Computed values

Calculations on triclinic La5O12TaTh (P1) (non-spin-polarized) with r2SCAN yield a formation energy of -3.73 eV per atom.
Calculations on bixbyite In2O3 (Ia-3) (no spin) with r2SCAN+rVV10 yield a volume of 13.0 Å³ per atom. Experiment gives In2O3 (Ia-3) a volume of 12.94 Å³/atom (diffraction).